Calculated properties

According to GGA-PBE, CdHgTe2 (space group P-6m2) (started as P-6m2) has a volume per atom of 36.1 A^3/atom.
At the GGA-PBEsol level, PbSi4Ge5 (space group I-4m2) shows a ρ of 4.940 g cm⁻³, a mean NN distance of 2.438 Å, an a-axis lattice constant of 4.006 Å, a unit-cell parameter c of 28.60 Å and a mean distance d_avg of the 4 nearest atoms from the Pb site of 2.648 Å.
At the RPBE level, Ge4S7Se (space group R3m) (remark: doubtful: it includes the strain energy of another functional's geometry) shows a formation energy of -0.04 eV per atom.
At the GFN1-xTB (tight binding) level, WMoSSe3 (space group Cm) (-2.4% biaxial strain in the (100) plane) shows a hole effective mass (harmonic mean over directions) of 1.488 m_0.
At the GGA-PBE level, CoAuC2 (space group Amm2) (on the lattice of CoCuC2) shows a net magnetization of 0.17 μ_B/atom.
At the GGA-PBEsol level, karrooite (magnesium dititanate) shows a formation energy of -3.11 eV per atom. When it is measured, the formation enthalpy is -2509 kJ/mol, or -3.251 eV/atom (298 K, NIST-JANAF thermochemical tables).
According to r²SCAN, CoIrSi2 (space group P4/mmm) has a D(E) averaged from about 0.2 eV below to about 0.2 eV above EF of 0.659 states/eV per atom and a ⟨vF⟩ of 3.637 10⁵ m/s.
According to r²SCAN, HfSnSe4 (space group Imma) has a formation energy of -0.94 eV per atom.
At the GGA-PBE level, AsMnO3 (space group I4mm) (on the lattice of SbMnO3) shows a net magnetization of 0.18 μ_B/atom.
At the HSE level, barium fluorogermanate (space group R-3m) (+2.4% biaxial strain in the (0001) plane, other dimensions held) shows a computed minimum vertical band gap of 7.830 eV.
According to GGA-PBE, Zr4CN3 (space group Pm-3m) (remark: doubtful: it includes the strain energy of another functional's geometry) has a formation energy of -1.58 eV per atom.
At the LDA (VWN) level, PbHgSe2 (space group R-3m) shows a computed energy band gap of 0.00 eV.
According to GLLB-SC, Zn2Ga3AlO8 (space group R-3m) (+0.75% biaxial strain in the (0001) plane) has a computed energy band gap of 5.03 eV.
At the GGA-PBE level, Pb3HfSn2O9 (space group Cmmm) shows an electron band mass of 0.38 m_0.
At the GGA-PBE level, CoPtNi2Si4 (space group Pm) shows a D(E) averaged from about 0.2 eV below to about 0.2 eV above EF of 0.286 states/eV per atom.
At the GGA-PBEsol level, MnCr2S4 (space group C2/m) shows a formation energy of -0.70 eV per atom.
According to GGA-PBEsol, CoBi2FeO6 (space group C2/m) (on the lattice of TiBi2FeO6) has a mean NN distance of 1.986 Å and a mean distance d_avg of the 6 nearest atoms from the Co site of 1.930 Å.
At the GGA-PBEsol level, EuSrTi2O6 (space group P4/mmm) shows an a-axis lattice constant of 3.887 Å, a unit-cell parameter c of 7.773 Å, a ρ of 6.097 g cm⁻³ and a mean NN distance of 2.100 Å.
At the GGA-PBEsol level, MgCd2SeTe2 (space group Cm) (+3% uniaxial strain along [010], other dimensions held) shows a computed energy band gap of 0.93 eV.
According to GGA-PBE, TiTaRuAl (space group F-43m) (at 2 GPa) has a volume per atom of 15.7 A^3/atom.
At the GGA-PBEsol level, CdZnTe2 (space group P-4m2) shows a volume per atom of 31.0 A^3/atom.
At the GFN1-xTB (tight binding) level, zinc-blende GaAs (space group F-43m) shows an empirical Vickers hardness estimate of 4.478 GPa, a longitudinal acoustic velocity (polycrystalline average) of 4.377 km s⁻¹, an aggregate shear-wave velocity VS of 2.439 km s⁻¹ and a Debye temperature from elastic constants of 279.9 K. As measured, GaAs (F-43m) has a microindentation hardness of 721 kgf/mm² (zinc blende, 20 g load, PMT-3 microhardness tester), a longitudinal speed of sound of 5.09 km/s (298 K), a transverse speed of sound of 3.35 km/s (300 K) and a Debye temperature of 344 K (zincblende, 300 K).
At the GGA-PBE level, LaFeBi (space group Pnma) shows an a-axis lattice constant of 7.847 Å, a lattice parameter b of 4.860 Å and a unit-cell parameter c of 7.852 Å.
According to GGA-PBEsol, LaCo3Pb2 (space group P6/mmm) (at 3 GPa) (remark: doubtful) has a D(E) averaged from about 0.2 eV below to about 0.2 eV above EF of 0.627 states/eV per atom.
At the HSE06@PBE level, GeSiO4 (space group Cmmm) (+1.2% uniaxial strain along [001]) shows a computed minimum vertical band gap of 4.908 eV.
According to PET-OMAD-S (machine-learned potential), W6PtAl (space group Pm-3) has a min. optical phonon freq. at Γ (imag. as negative) of 91.69 cm-1.
According to LDA, Cd2Zn3S3Se2 (space group R3m) (-1.6% biaxial strain in the (0001) plane) has a volume per atom of 21.5 A^3/atom.
At the r²SCAN level, Sc4Al3N7 (space group R-3m) shows an electron band mass of 0.37 m_0.
At the TPSS level, SrPbHf2O6 (space group P4/mmm) (remark: doubtful) shows a hole effective mass (harmonic mean over directions) of 1.473 m_0.
According to PET-OMAD-S (machine-learned potential), GaAlSb2 (space group P-4m2) (at 4 GPa) (remark: without LO-TO splitting) has a highest-frequency Γ mode without LO–TO splitting of 348 cm-1.
According to r²SCAN, Ti2SiGe (space group Pmmm) (at 10 GPa) has a D(E) averaged from about 0.2 eV below to about 0.2 eV above EF of 0.497 states/eV per atom.
According to WC, B2 WMo (remark: doubtful) has a ⟨vF⟩ of 5.981 10⁵ m/s.